formula & space group & system & measured & functional & remark & result \\
\hline
L10-ordered MnGa(101) & - & 10.9 Å thick layer & - & DFT (PBE) & - & surface energy 1.28 J m-2 \\
ordered In₀.₅Ga₀.₅As & P3m1, No. 156 & Si substituting for As (next to 1 Ga and 3 In), 1 of 18 replaced & - & WC & doubtful: it includes the strain energy of another functional's geometry & substitution energy 1.37 eV \\
TiTaGe₂Si₂(100) & C2, No. 5 & 4.3 Å thick layer & - & DFT (PBEsol) & - & surface energy 1.65 J m-2 \\
MnNiTe2 & P-3m1 & (10-10) surface, 7.0 Å film & - & DFT (PBE) & - & average nearest-neighbour interatomic distance 2.628 Å; distance between the top and bottom atomic planes of the slab 5.830 Å; smallest interatomic separation 2.599 Å \\
gallium monoselenide & - & Si substituting for Ga in a sheet, 1 of 18 replaced & - & DFT (PBE) & doubtful & net spin magnetic moment per cell 0.428 μB; maximum local spin moment 0.020 μB \\
ordered Sn₀.₅Ge₀.₅Bi₂Se₂Te₂ & - & neutral Te-site vacancy (site 4 of 4) in a sheet, relative to the pure elements, supercell of 28 atoms & - & DFT (r2SCAN) & doubtful: it includes the strain energy of another functional's geometry & E_f 1.85 eV \\
CsRbPt₃S₄ & Fmm2, No. 42 & - & - & DFT (PBEsol) & - & mean atomic volume 25.7 A^3/atom \\
Ti₂Co₃Al₃ & R3m, No. 160 & - & - & EAM (force field) & - & elastic constant C44 32.16 GPa; VRH Poisson's ratio 0.317; polycrystalline longitudinal elastic wave velocity vl 5.277 km s⁻¹; speed of sound (shear waves, polycrystal) 2.732 km s⁻¹; Debye temperature from elastic constants 369.9 K \\
Ti4C3N & Pm-3m & neutral N-on-C antisite, 32-atom cell & - & DFT (PBEsol) & - & average DOS within approximately ±0.4 eV of the Fermi level 0.255 states/eV per atom \\
Hf₂Zr₂SiN₃ & C2/m, No. 12 & - & - & DFT (PBE) & doubtful: the cells may differ in a second way, such as a distortion that only some of them made, so their differences needn't come from the stated change & mean atomic volume 13.7 A^3/atom \\
GeSiO4 & P21/c & (001) surface, 9.4 Å film & - & DFT (PBE) & - & surface energy 1.39 J m-2 \\
ordered Ga₀.₅Al₀.₂₅In₀.₂₅As₀.₂₅Sb₀.₇₅ & Cm, No. 8 & - & - & DFT (PBE) & doubtful: it includes the strain energy of another functional's geometry & formation energy -0.16 eV atom⁻¹ \\
magnesium aluminium hydride & - & two-dimensional structure & - & DFT (r2SCAN) & - & electron affinity 2.83 eV \\
wurtzite aluminium nitride & P6₃mc, No. 186 & - & band gap = 6.2 eV (wurtzite, 298 K) & HSE06@PBE & - & computed direct band gap 5.523 eV \\
silicon(IV) oxide & Pna2₁, No. 33 & - & SiO2 (P42/mnm): optical gap = 8.75 eV (single crystal, 290 K, optical absorption threshold) & LAK & - & computed direct band gap 5.945 eV \\
InGa₅P₃SbAs₂ & Pm, No. 6 & - & - & DFT (PBEsol) & - & mean atomic volume 23.1 A^3/atom \\
ordered Sn₀.₅Si₃.₅GeC₃ & Pm, No. 6 & Fe substituting for Si (site 6 of 7), 14.3% Fe doping & - & WC & doubtful: the cells may differ in a second way, such as a distortion that only some of them made, so their differences needn't come from the stated change & net spin magnetic moment per cell 2.036 μB; maximum local spin moment 1.942 μB \\
TaSi₃C₄ & P3m1, No. 156 & - & - & DFT (PBE) & - & a-axis length 3.164 Å; unit cell dimension c 10.62 Å; ρ 5.648 g/cm³; average nearest-neighbour interatomic distance 1.927 Å; mean separation ⟨d⟩ between tantalum and its 4 closest neighbors 2.078 Å \\
TiSi₂C₃ & P6₃mc, No. 186 & N substituting for C (next to 4 Si), 16.7% N doping & - & WC & doubtful: the cell isn't fully relaxed & net spin magnetic moment per cell 0.284 μB; maximum local spin moment 0.146 μB \\
NbWS4 & Cm & - & - & rev-vdW-DF2 & - & mean atomic volume 18.5 A^3/atom \\
Ta3WGe4Si4 & Cm & - & - & MACE-MPA-0 (machine-learned potential) & - & B0 175 GPa \\
KCu₃S₂(100) & C2/m, No. 12 & 19.8 Å thick layer & bulk KCu3S2 (C2/m): band gap = 1.46 eV (powder, UV-vis absorption) & DFT (r2SCAN) & - & computed bandgap energy 0.55 eV \\
LaPd₃Se₄ & Pm3̄n, No. 223 & neutral Pd on the Se site, simulation box of 32 atoms & - & DFT (PBE) & - & average nearest-neighbor outward relaxation at the defect site 0.098 Å; largest atomic shift in the host crystal 0.104 Å \\
Cd2AlGa3Se8 & C2 & - & - & DFT (r2SCAN) & - & ρ 4.970 g/cm³; average nearest-neighbour interatomic distance 2.448 Å; a-axis length 8.232 Å; b lattice parameter 10.77 Å; unit cell dimension c 8.235 Å; β (conventional cell) 90.01 ° \\